DFT results

CuAgO2 in No. 12, (010) surface plane, film 7.1 angstroms in thickness by DFT (LDA) => work function 5.49 eV
TiTaSi4 in No. 22, (110) surface plane, film 8.3 angstroms in thickness by DFT-PBEsol => work function 4.29 eV
rock-salt TaC, (110) surface plane, film 9.4 angstroms in thickness by optB88-vdW => work function 4.32 eV [experiment: TaC (Fm-3m): work function 4.38 eV]
NbTa3Al4Te16, free-standing 2D crystal by DFT-PBEsol => work function 4.91 eV
MnTe2 in No. 205, (001) surface plane, film 12.6 angstroms in thickness by DFT-PBE => work function 4.40 eV
Bi2InSbTe6, Pb substituting for Bi (site 1 of 2) in a sheet, 1 in 4 by PBE+D3(BJ) (remark: doubtful) => work function 5.04 eV
ReSSe in No. 164, free-standing 2D crystal, 4 ML by PBE+D3(BJ) => work function 4.21 eV
Mo4Nb3 in No. 12, (001) surface plane, film 14.2 angstroms in thickness by DFT (LDA) => work function 3.36 eV
NiGe, (001) film, about 9 Å thick, with Si for the outermost Ge by rev-vdW-DF2 => work function 4.61 eV
Cu2Co, (001) surface slab, thickness ~11 Å, Ni replacing the outermost Cu atoms by BLYP => work function 4.44 eV
SnSb, (100) surface slab, with a thickness of about 9 Å by DFT-PBE => work function 4.28 eV
FeSi-type CoGe, (001) surface plane, film 9.3 angstroms in thickness by DFT (LDA) => work function 4.50 eV
zinc-blende BiGa, (110) surface plane, film 11.4 angstroms in thickness by WC => work function 3.95 eV
PdTiSi2 in No. 11, (010) surface plane, film 7.0 angstroms in thickness by DFT-PBEsol => work function 4.54 eV
fcc Pd, (111) surface plane, film 9.0 angstroms in thickness by DFT-PBE => work function 5.23 eV [experiment: work function 5.55 eV ((111) face)]
NiCoHfSi2 in No. 119, (100) surface plane, film 7.4 angstroms in thickness by DFT-PBE => work function 4.18 eV
ordered PtGe0.5Si0.5 in No. 51, (100) surface plane, film 4.9 angstroms in thickness by optB88-vdW => work function 5.15 eV
MoTa in No. 221, (110) surface plane, film 9.0 angstroms in thickness by DFT-PBE => work function 4.62 eV
rock-salt LaSb in No. 225, (001) surface plane, film 12.9 angstroms in thickness by DFT-PBEsol => work function 3.87 eV
TiSi in No. 65, (100) surface plane, film 12.7 angstroms in thickness by DFT-PBE => work function 3.81 eV
TiTa2C3 in No. 164, (10-10) surface plane, film 8.1 angstroms in thickness by DFT-PBEsol => work function 4.38 eV
hcp Ru in No. 194, (10-10) surface plane, film 9.3 angstroms in thickness by DFT-PBEsol => work function 4.86 eV [experiment: work function 4.6 eV (single crystal, (10-10) face, recommended from several methods)]
Nb2TaC3 in No. 71, (001) surface plane, film 19.0 angstroms in thickness by DFT-PBE => work function 3.83 eV
MoNbB4 in No. 191, (11-20) surface plane, film 9.2 angstroms in thickness by DFT-PBE => work function 5.24 eV